formula & space group & system & functional & remark & result & measured \\
\hline
Hf$_2$Ir$_3$Ni$_3$ & No. 47 & - & BLYP & - & density of states within about 0.4 eV of the Fermi level 0.797 states/eV per atom & - \\
full-Heusler TiCo$_2$Sn & - & - & DFT (LDA) & - & density of states within about 0.4 eV of the Fermi level 0.809 states/eV per atom; spin polarisation near the Fermi level -14.43 %; largest spin moment on one atom 0.786 μB & ordered moment 1.03 μB (for Co, Moment per Co) \\
3R-TaSe2 & R3m & - & rev-vdW-DF2 & - & density of states within about 0.4 eV of the Fermi level 0.664 states/eV per atom & - \\
V$_2$IrRh & No. 65 & SL with (m, n) = (1, 1) & rev-vdW-DF2 & - & density of states within about 0.4 eV of the Fermi level 0.796 states/eV per atom & - \\
CuNi & P-6m2 & 1 + 1 superlattice & vdW-DF & - & density of states within about 0.4 eV of the Fermi level 1.129 states/eV per atom & - \\
TaCoNiSi3 & R3m & - & DFT (r2SCAN) & - & density of states within about 0.4 eV of the Fermi level 0.221 states/eV per atom & - \\
CaYPd$_4$Si$_2$P$_2$ & No. 99 & SL with (m, n) = (1, 1) & DFT (PBEsol) & doubtful: the k-mesh, or the interpolation on it, may be too coarse & density of states within about 0.4 eV of the Fermi level 0.423 states/eV per atom & - \\
AgHgAlGaO$_4$ & No. 187 & SL with (m, n) = (2, 2) & WC & - & density of states within about 0.4 eV of the Fermi level 0.294 states/eV per atom & - \\
Ni2BC & C2/m & 2 + 2 superlattice & DFT (r2SCAN) & - & density of states within about 0.4 eV of the Fermi level 0.439 states/eV per atom; shear modulus (Hill average) 76.52 GPa; Young's modulus (Hill average) 206.8 GPa; Poisson's ratio (Hill average) 0.352; longitudinal speed of sound in a polycrystal 6.822 km/s; transverse speed of sound in a polycrystal 3.263 km/s & - \\
NbMoWAl & P4/mmm & 1 + 1 superlattice & DFT (r2SCAN) & - & density of states within about 0.4 eV of the Fermi level 0.793 states/eV per atom & - \\
NdPt2SiGe & I4mm & 1 + 1 superlattice & mBEEF & doubtful: the cell isn't fully relaxed & density of states within about 0.4 eV of the Fermi level 1.289 states/eV per atom; spin polarisation near the Fermi level 53.34 %; largest spin moment on one atom 3.083 μB & - \\
CuRuAl$_2$ & No. 123 & SL with (m, n) = (3, 3) & MN15-L & - & density of states within about 0.4 eV of the Fermi level 0.384 states/eV per atom & - \\
fluorite-type CuAl$_2$ & No. 225 & - & DFT (PBEsol) & - & density of states within about 0.4 eV of the Fermi level 0.282 states/eV per atom & - \\
A15 Nb$_3$Te & - & - & LDA (VWN) & - & density of states within about 0.4 eV of the Fermi level 0.540 states/eV per atom & - \\
CrIr$_3$ & No. 221 & - & optPBE-vdW & - & density of states within about 0.4 eV of the Fermi level 0.814 states/eV per atom; spin polarisation near the Fermi level 37.06 %; largest spin moment on one atom 1.742 μB; magnetocrystalline anisotropy (positive for an easy axis) 0.000 meV/atom; magnetocrystalline anisotropy per volume (positive for an easy axis) 0.000 MJ/m³; orbital moment of the most magnetic element 0.053 μB & - \\
Y$_2$AlSn$_2$ & No. 71 & - & hybrid DFT (HSE06) & - & density of states within about 0.4 eV of the Fermi level 0.430 states/eV per atom & - \\
Zr$_6$CN & No. 149 & - & DFT (r2SCAN) & - & density of states within about 0.4 eV of the Fermi level 0.742 states/eV per atom & - \\
La$_2$AgAuIn$_6$ & No. 99 & SL with (m, n) = (1, 1) & DFT (LDA) & doubtful: differences from other cells or methods may come from unequal k-meshes, smearings or other settings & density of states within about 0.4 eV of the Fermi level 0.373 states/eV per atom & - \\
W$_3$Sn & No. 223 & - & WC & - & density of states within about 0.4 eV of the Fermi level 0.522 states/eV per atom & - \\
YAgSi & No. 194 & - & hybrid DFT (HSE06) & - & density of states within about 0.4 eV of the Fermi level 0.267 states/eV per atom & - \\
NbSe$_2$ & No. 166 & - & r2SCAN+D3(BJ) & - & density of states within about 0.4 eV of the Fermi level 0.524 states/eV per atom & - \\
CaRhGeN & No. 129 & - & DFT (PBEsol) & - & density of states within about 0.4 eV of the Fermi level 0.246 states/eV per atom & - \\
RhNi$_3$ & No. 139 & - & DFT (PBEsol) & - & density of states within about 0.4 eV of the Fermi level 1.565 states/eV per atom; spin polarisation near the Fermi level -28.42 %; largest spin moment on one atom 0.696 μB & - \\
NbMoB$_4$ & No. 191 & SL with (m, n) = (2, 2) & WC & - & density of states within about 0.4 eV of the Fermi level 0.429 states/eV per atom & - \\
HfTiAg$_2$ & No. 11 & SL with (m, n) = (2, 2) & DFT (r2SCAN) & doubtful: the average over energy may be far from the value at the Fermi level itself, and can even change the other way & density of states within about 0.4 eV of the Fermi level 0.455 states/eV per atom & - \\
ZrNbMo2Si2 & Pmn21 & - & DFT (LDA) & - & density of states within about 0.4 eV of the Fermi level 0.616 states/eV per atom & - \\
TaCuNiPd & P21/m & 1 + 1 superlattice & vdW-DF2 & - & density of states within about 0.4 eV of the Fermi level 0.574 states/eV per atom & - \\
V$_2$SiGeO$_4$ & No. 166 & SL with (m, n) = (1, 1) & DFT (LDA) & - & density of states within about 0.4 eV of the Fermi level 0.590 states/eV per atom & - \\
beta-MoGe$_2$ & - & - & hybrid DFT (HSE06) & - & density of states within about 0.4 eV of the Fermi level 0.108 states/eV per atom & - \\
Y$_3$ZrIr$_2$Rh$_2$ & No. 123 & SL with (m, n) = (4, 4) & DFT (PBEsol) & doubtful: differences from other cells or methods may come from unequal k-meshes, smearings or other settings & density of states within about 0.4 eV of the Fermi level 0.483 states/eV per atom & - \\
Hf$_2$Zr$_2$C & No. 123 & SL with (m, n) = (1, 1) & DFT (PBEsol) & - & density of states within about 0.4 eV of the Fermi level 1.068 states/eV per atom & - \\
Ta$_5$Nb$_5$Ru$_2$ & No. 13 & SL with (m, n) = (2, 2) & SCAN+rVV10 & - & density of states within about 0.4 eV of the Fermi level 0.711 states/eV per atom & - \\